DFT results

Crystal  Space group  Functional  Result  expt.
Nb4NiGe  P4/mcc, No. 124  r2SCAN  mass density 8.52 g/cm^3; energy above the lowest-energy combination of other phases 38 meV/atom; cohesive energy per atom 6.01 eV atom⁻¹; electronic DOS g(EF) 0.89 per eV per atom  -
Na2SiO3  Cmc2_1, No. 36  HSE06  average volume per atom 12.9 Å3/atom  volume 12.58 Å³/atom (diffraction)